MgCrPBr (Pmm2, orthorhombic) | r2SCAN | density of states within about 0.2 eV of the Fermi level 0.381 states/eV per atom | mean Fermi velocity 2.967 10⁵ m/s | spin polarisation near the Fermi level 100 % | largest spin moment on one atom 3.715 μB
LiAg2H6 (P321, trigonal) | r2SCAN (remark: doubtful: it includes the strain energy of another functional's geometry) | energy of formation 0.29 eV/atom
AgCuAl (P3m1), +2.4% uniaxial strain along [0001] | PBEsol | volume 14.8 Å³/atom
BaMnAsCl (Cm, monoclinic), +1.2% biaxial strain in the (001) plane | rev-vdW-DF2 | largest spin moment on one atom 4.038 μB | energy relative to the unstrained cell 1.584 meV/atom | mean in-plane stress, positive in tension 0.786 GPa
ordered AlSe0.5S0.5 (P-6m2, hexagonal), at 2 GPa | PBE+D3(BJ) (remark: without LO-TO splitting) | top optical phonon 497 cm-1
Cd3B2Ge3C2 (P-6m2, hexagonal), at 3 GPa | r2SCAN | change in volume -2.958 %
Mn2Ni2N (Cmmm, orthorhombic) | PET-OMat-S (machine-learned potential) | volume 10.7 Å³/atom
ordered Hg0.5Zn0.5S0.5Se0.5 (R3m, rhombohedral) | rev-vdW-DF2 (remark: doubtful: the gap is so narrow that the bands may be crossed or inverted) | theoretical band gap 0.08 eV
HfSnSi2O8 (Immm) | PBEsol | mean electron mass 0.34 m_e
AuPb4 (Ccce, orthorhombic), +3% shear strain between [100] and [001] | PBEsol | mean distance to the nearest neighbour 2.932 Å | shortest distance from Pb to its first shell of neighbours 2.919 Å | longest distance from Pb to its first shell of neighbours 3.018 Å
ordered Ga0.8Al0.2As (I-4m2, tetragonal) | GFN1-xTB (tight binding) (remark: without LO-TO splitting) | top optical phonon 337 cm-1
ordered CuInS1.5Se0.5 (C2, monoclinic), -1.5% biaxial strain in the (001) plane | SevenNet-l3i5 (machine-learned potential) | volume 22.3 Å³/atom
GePb3C4 (R3m, rhombohedral) | PET-MAD-S 1.6 (machine-learned potential) (remark: without LO-TO splitting) | top optical phonon 835 cm-1
1T-palladium diselenide | optB88-vdW | volume 20.9 Å³/atom; vs experiment: PdSe2 (Pbca): volume 21.20 Å³/atom (diffraction)
Fe5B2Si (I4/mcm, tetragonal), -2.4% biaxial strain in the (001) plane, other dimensions held | PBE (remark: doubtful) | energy relative to the unstrained cell 17.85 meV/atom
MnGeO4 (Cmmm), +1.5% shear strain between [001] and [010] | PBE | largest spin moment on one atom 2.613 μB | energy relative to the unstrained cell 1.052 meV/atom | shear stress 2.321 GPa
MgFeO2 (Pmmm, orthorhombic), +1% biaxial strain in the (001) plane | MACE-MPA-0 (machine-learned potential) (remark: doubtful) | energy relative to the unstrained cell 0.887 meV/atom | mean in-plane stress, positive in tension 1.258 GPa
Cd4ZnO5 (R-3m), +1.6% biaxial strain in the (0001) plane | PBEsol | volume 12.5 Å³/atom
scandium tantalate (ScTaO4) (P-4m2, tetragonal), on the lattice of VTaO4 | AM05 | hole mass (harmonic mean over directions) 1.074 m_e
ordered Sn0.125Si0.375Ge0.5 (Amm2, orthorhombic), -3% biaxial strain in the (010) plane, other dimensions held | GFN1-xTB (tight binding) | theoretical band gap 0.00 eV
ordered VS1.5Te0.5 (Imm2, orthorhombic), on the lattice of Mo2S3Te | LDA | net moment 0.14 μB/atom
NaAg2NbS4 (I-42m, tetragonal) | SevenNet-l3i5 (machine-learned potential) | shear modulus (Hill average) 8.62 GPa | Young's modulus (Hill average) 23.93 GPa | elastic constant C11 45.00 GPa | elastic constant C12 31.41 GPa | elastic constant C13 31.30 GPa | elastic constant C33 41.02 GPa
zirconium diselenide (ZrSe2) (Fm-3m, cubic) | AM05 (remark: doubtful) | density of states within about 0.2 eV of the Fermi level 0.511 states/eV per atom
ordered Sn0.2Si0.8C (P3m1, trigonal) | SevenNet-l3i5 (machine-learned potential) | shear modulus (Hill average) 109.7 GPa | Young's modulus (Hill average) 277.9 GPa | elastic constant C11 368.3 GPa | elastic constant C12 149.8 GPa | elastic constant C13 87.35 GPa | elastic constant C33 404.0 GPa